Computed values

| Crystal | Space group | System | measured | Theory | Remark | Result |
|---|---|---|---|---|---|---|
| A15 V3Sb | Pm-3n | - | volume 15.07 Å³/atom (diffraction) | SevenNet-0 (machine-learned potential) | - | cell volume per atom 15 A^3/atom |
| AgAlSnS4 | I-4, #82 | under biaxial strain of +1.6% in the (001) plane | - | DFT-PBEsol | - | cell volume per atom 23 A^3/atom |
| InTiPt6 | P4/mmm, #123 | - | - | SevenNet-0 (machine-learned potential) | - | lowest Γ-point phonon frequency excluding acoustic modes (imaginary reported as negative) 52.84 1/cm |
| MgLi2SiSe4 | I-42m, #121 | - | - | PET-OMAD-S (machine-learned potential) | - | cell volume per atom 23 A^3/atom |
| Ru5Al2 | R-3m | on the lattice of Fe5Al2 | - | PBEsol+DMFT | - | largest lasting magnetic moment of any d shell in the paramagnetic regime 0.647 μ_B; largest instantaneous d-shell magnetic moment 1.652 μ_B; quasiparticle mass enhancement 1/Z 1.490 |
| Mg2ZnO3 | P3m1, #156 | at 3 GPa | - | rigid-ion Morse (force field) | - | cell volume per atom 12 A^3/atom |
| Au3Cu5 | Cmmm, #65 | at 9 GPa | - | EAM (force field) | - | cell volume per atom 13 A^3/atom |
| Rb2Cd2F4BrCl | I4mm, #107 | - | - | DFT-HSE06 | - | theoretical lowest direct band-gap energy E_dir 4.531 eV |
| cubic perovskite BaMoO3 | - | -1% axial strain in the [111] direction | - | DFT-r2SCAN | - | cell volume per atom 13 A^3/atom |
| Y6Sb3Te2Se | C2/m, #12 | - | - | DFT-PBEsol | - | cell volume per atom 28 A^3/atom |
| YAlF6 | Fm-3m, #225 | - | - | MS-B86bl | - | E_f -3.7 eV per atom |
| SiGe | P21, #4 | uniaxial [100] strain of -3%, laterally clamped | Si0.5Ge0.5 (diamond-type random alloy, Fd-3m): highest zone-centre phonon 490 cm⁻¹ (film, 300 K, Raman scattering) | DFT-r2SCAN | without LO-TO splitting | top zone-centre optical mode 491 1/cm |